First-principles data

According to HSE06 hybrid DFT, BaCdIn3 (I-4m2) (+2% uniaxial strain along [100]) has an atomic volume of 30 Å³/atom. At the PET-OMAD-S (machine-learned potential) level, LuVO4 (P2/c) shows an atomic volume of 11 Å³/atom. Measurements on LuVO4 (I41/amd) find a volume of 12.80 Å³/atom (298 K, diffraction). According to DFT (PBEsol), CaAgRhH6 (F-43m) (+0.75% uniaxial strain along [001]) has an atomic volume of 9 Å³/atom. At the DFT (PBEsol) level, MgCdZn2Te3S (Cm) shows an atomic volume of 28 Å³/atom. According to DFT-LDA, AgSnBi (F-43m) has an atomic volume of 26 Å³/atom. According to r2SCAN meta-GGA, Sr2SnO4 (P21/m) (at 4 GPa) has an atomic volume of 17 Å³/atom. At the r2SCAN meta-GGA level, AgPbSeF (P4/nmm) (-1.5% biaxial strain in the (001) plane) shows an atomic volume of 20 Å³/atom. At the vdW-DF-cx level, MgIr3 (Imm2) (-2.25% biaxial strain in the (001) plane) shows an atomic volume of 14 Å³/atom. At the DFT (PBEsol) level, ZnCdAt4 (P2221) shows an atomic volume of 41 Å³/atom. At the HSEsol level, HfWTiN3 (P-3m1) shows an atomic volume of 10 Å³/atom. According to DFT-LDA, TaNi6Tl (P4/mmm) has an atomic volume of 12 Å³/atom. According to PET-OMat-S (machine-learned potential), La6InAgZn4 (I4/mmm) (+2.4% uniaxial strain along [001]) has an atomic volume of 28 Å³/atom. At the r2SCAN meta-GGA level, Zr2SiGeO8 (I-4m2) (-1% biaxial strain in the (110) plane) shows an atomic volume of 11 Å³/atom. At the DFT-LDA level, C40 TaGe2 (P6422) shows an atomic volume of 15 Å³/atom. As measured, TaGe2 (P6422) has a volume of 15.79 Å³/atom (diffraction). At the LC-ωPBE level, Li2MgZnSb2 (P-4m2) shows an atomic volume of 22 Å³/atom. At the SG4 level, AuCu (P213) shows an atomic volume of 15 Å³/atom. Experiment gives AuCu (P4/mmm) a volume of 14.39 Å³/atom (diffraction). At the PET-MAD-S 1.6 (machine-learned potential) level, Cu4Si (I4/m) (+0.75% uniaxial strain along [001]) shows an atomic volume of 12 Å³/atom. According to HSE06 hybrid DFT, Sn3SiO8 (P-4m2) (at 2.5 GPa) has an atomic volume of 12 Å³/atom. According to DFT (PBEsol), Hf2ZrTiN4 (Pmm2) has an atomic volume of 11 Å³/atom. According to r2SCAN meta-GGA, Y2IrAuC (P4/mmm) has an atomic volume of 19 Å³/atom. According to r2SCAN meta-GGA, Ti6InSn (Pm-3) has an atomic volume of 18 Å³/atom. According to r2SCAN+D3(BJ), InGaS2Te (Cc) has an atomic volume of 28 Å³/atom. According to SOGGA, CaCoCu2 (R3m) has an atomic volume of 17 Å³/atom. According to LAK, Ba4Hf3ZrO12 (P4/mmm) has an atomic volume of 15 Å³/atom.